Computed values

PBE predicts that cubic antiperovskite La3AlN (at 1 GPa) (remark: without LO-TO splitting) has a highest-frequency Γ mode without LO–TO splitting of 314 cm⁻¹.

MACE-MPA-0 (machine-learned potential) gives Sr2RuSnO6 (C2/m) (remark: without LO-TO splitting) a highest-frequency Γ mode without LO–TO splitting of 668 cm⁻¹.

PBEsol predicts that rutile SnO2 (P42/mnm) (+3% biaxial strain in the (001) plane, other dimensions held) (remark: without LO-TO splitting) has a highest-frequency Γ mode without LO–TO splitting of 664 cm⁻¹. When unstrained SnO2 (rutile, P42/mnm) is measured, the highest zone-centre phonon is 777 cm⁻¹ (single crystal, B2g mode).

PBE predicts that InAl2 (I4/mmm) (remark: without LO-TO splitting) has a highest-frequency Γ mode without LO–TO splitting of 252 cm⁻¹.

SevenNet-0 (machine-learned potential) gives Au2AgSn (Fm-3m) (remark: without LO-TO splitting) a highest-frequency Γ mode without LO–TO splitting of 88 cm⁻¹.

PBEsol predicts that low quartz (SiO2) (+1% uniaxial strain along [0001]) (remark: without LO-TO splitting) has a highest-frequency Γ mode without LO–TO splitting of 1142 cm⁻¹. In the lab, unstrained SiO2 (P3221) shows a highest zone-centre phonon of 1157 cm⁻¹ (1.5 K, infrared reflectivity fit).

LDA predicts that a sheet of TaSe2 (remark: without LO-TO splitting) has a highest-frequency Γ mode without LO–TO splitting of 261 cm⁻¹.

PET-OMat-S (machine-learned potential) gives Pb4S3Se (Cmmm) (-1.5% biaxial strain in the (001) plane) (remark: without LO-TO splitting) a highest-frequency Γ mode without LO–TO splitting of 211 cm⁻¹.

PET-OMat-S (machine-learned potential) gives PbTi2SnO6 (Fm-3m) (remark: without LO-TO splitting) a highest-frequency Γ mode without LO–TO splitting of 779 cm⁻¹.

PW91 gives a sheet of NiO2 (+1.5% biaxial strain in its plane) (remark: without LO-TO splitting) a highest-frequency Γ mode without LO–TO splitting of 625 cm⁻¹.

MACE-MPA-0 (machine-learned potential) gives NbTiO4 (P4/mmm) (remark: without LO-TO splitting) a highest-frequency Γ mode without LO–TO splitting of 556 cm⁻¹.

PBEsol predicts that tetragonal WSi2 (I4/mmm) (+2.4% uniaxial strain along [110], other dimensions held) (remark: without LO-TO splitting) has a highest-frequency Γ mode without LO–TO splitting of 442 cm⁻¹. When WSi2 (I4/mmm) is measured, the highest zone-centre phonon is 450 cm⁻¹ (film, Raman scattering).

EAM (force field) predicts that L10 NiFe (+2% uniaxial strain along [001]) (remark: without LO-TO splitting) has a highest-frequency Γ mode without LO–TO splitting of 289 cm⁻¹.

PET-OMat-S (machine-learned potential) gives Al2PSb (R3m) (+1% biaxial strain in the (0001) plane) (remark: without LO-TO splitting) a highest-frequency Γ mode without LO–TO splitting of 403 cm⁻¹.

MACE-MPA-0 (machine-learned potential) predicts that Al3In (Pm-3m) (+1.5% biaxial strain in the (111) plane, other dimensions held) (remark: without LO-TO splitting) has a highest-frequency Γ mode without LO–TO splitting of 207 cm⁻¹.

PET-OMAD-S (machine-learned potential) gives SiGe7 (P3m1) (-3% uniaxial strain along [0001]) (remark: without LO-TO splitting) a highest-frequency Γ mode without LO–TO splitting of 395 cm⁻¹.

MACE-MPA-0 (machine-learned potential) predicts that WVO4 (P-42_1m) (remark: doubtful: it relaxed to a cell whose proportions differ from the given one's by over 8%; without LO-TO splitting) has a highest-frequency Γ mode without LO–TO splitting of 710 cm⁻¹.

PBEsol gives zinc blende HgSe (F-43m) (+2.4% biaxial strain in the (111) plane, other dimensions held) (remark: without LO-TO splitting) a highest-frequency Γ mode without LO–TO splitting of 114 cm⁻¹. In the lab, unstrained HgSe (F-43m) shows a highest zone-centre phonon of 133 cm⁻¹ (90 K, Raman scattering).

MACE-MPA-0 (machine-learned potential) predicts that KBiTe2 (R-3m) (remark: without LO-TO splitting) has a highest-frequency Γ mode without LO–TO splitting of 136 cm⁻¹.

PBE predicts that Mg2ZnO3 (P-6m2) (+2.4% uniaxial strain along [1-100]) (remark: without LO-TO splitting) has a highest-frequency Γ mode without LO–TO splitting of 577 cm⁻¹.

r²SCAN predicts that hcp Au (P6_3/mmc) (remark: without LO-TO splitting) has a highest-frequency Γ mode without LO–TO splitting of 134 cm⁻¹.

PBE gives ZrRu3C (Pm-3m) (at 6 GPa) (remark: without LO-TO splitting) a highest-frequency Γ mode without LO–TO splitting of 559 cm⁻¹.

GFN1-xTB (tight binding) predicts that WMoSe4 (P-6m2) (-0.75% biaxial strain in the (0001) plane) (remark: without LO-TO splitting) has a highest-frequency Γ mode without LO–TO splitting of 308 cm⁻¹.

optB88-vdW gives Ag3Au (Pm-3m) (on the lattice of Ag3In) (remark: without LO-TO splitting) a highest-frequency Γ mode without LO–TO splitting of 145 cm⁻¹.

SevenNet-0 (machine-learned potential) gives HfCo2NiSi4 (Pm) (remark: without LO-TO splitting) a highest-frequency Γ mode without LO–TO splitting of 427 cm⁻¹.

LDA predicts that B4 ZnO (remark: without LO-TO splitting) has a highest-frequency Γ mode without LO–TO splitting of 550 cm⁻¹. As measured, ZnO (P63mc) has a highest zone-centre phonon of 552 cm⁻¹ (the silent B1 mode, at 10 K, by inelastic neutron scattering, on a single crystal).

PET-MAD-S 1.6 (machine-learned potential) gives SnSiGe2 (I-42d) (-1% biaxial strain in the (001) plane) (remark: without LO-TO splitting) a highest-frequency Γ mode without LO–TO splitting of 389 cm⁻¹.

LDA predicts that Pb2SiC (P-6m2) (remark: without LO-TO splitting) has a highest-frequency Γ mode without LO–TO splitting of 460 cm⁻¹.

PET-OMat-S (machine-learned potential) predicts that ScInN2 (R-3m) (remark: without LO-TO splitting) has a highest-frequency Γ mode without LO–TO splitting of 545 cm⁻¹.

SevenNet-0 (machine-learned potential) predicts that Ge (Ia-3) (at 1 GPa) (remark: without LO-TO splitting) has a highest-frequency Γ mode without LO–TO splitting of 191 cm⁻¹. Experimentally, Ge (diamond, Fd-3m) at ambient pressure has a highest zone-centre phonon of 300.7 cm⁻¹ (single crystal, 298 K, Raman scattering).

PBEsol predicts that KCdSb (P4/nmm) (-3% biaxial strain in the (001) plane) (remark: without LO-TO splitting) has a highest-frequency Γ mode without LO–TO splitting of 154 cm⁻¹.

PBE gives delta′-NbN (+0.5% biaxial strain in the (0001) plane) (remark: without LO-TO splitting) a highest-frequency Γ mode without LO–TO splitting of 634 cm⁻¹.